Calculated properties

We ran BEEF-vdW on triclinic CuMoO8WY (P1) and found that its volume is 13 Å³/atom.
When cubic AlH6LiRb2 (Fm-3m) is calculated with HSE, the volume is 13 Å³/atom.
As measured, F2I2O6Sn (P21) has a volume of 14.82 Å³/atom (293 K, diffraction). We ran rVV10 on monoclinic F2I2O6Sn (P21) and found that its volume is 15 Å³/atom.
When monoclinic Al6Ti (C2/m) is calculated with GGA-PBEsol, the volume is 16 Å³/atom.
When tetragonal Ca3O12SrZr4 (P-42m) is calculated with TM, the volume is 13 Å³/atom.
We ran GGA-PBEsol on tetragonal Ga2Te4Zn (I-42m) and found that its volume is 29 Å³/atom.
We ran r²SCAN on Co2NiB (I-4) and found that its volume is 9 Å³/atom.
When hexagonal In6LaY2 (P6/mmm) is calculated with GGA-PBEsol, the volume is 25 Å³/atom.
When tetragonal AuPSr (I-4m2) is calculated with MACE-MPA-0 (machine-learned potential), the volume is 24 Å³/atom.
We ran PET-OMat-S (machine-learned potential) on orthorhombic Ag2V3 (Fmmm) and found that its volume is 15 Å³/atom.
Measurements on TeZn (F-43m) find a volume of 28.08 Å³/atom (diffraction). We ran r2SCAN+rVV10 on tetragonal TeZn (P4/nmm) and found that its volume is 28 Å³/atom.
When monoclinic AlBi2GaS4 (C2/m) is calculated with GGA-PBEsol, the volume is 22 Å³/atom.
We ran r2SCAN+SOC on tetragonal AsPSb2Sc4 (P4/mmm) and found that its volume is 23 Å³/atom.
We ran r²SCAN on tetragonal HfO4Zr (I41/amd) and found that its volume is 11 Å³/atom.
When Co4Se3S5 (R3) is calculated with GGA-PBEsol, the volume is 14 Å³/atom.
We ran PET-OMat-S (machine-learned potential) on tetragonal NiPtTa4 (I422) and found that its volume is 17 Å³/atom.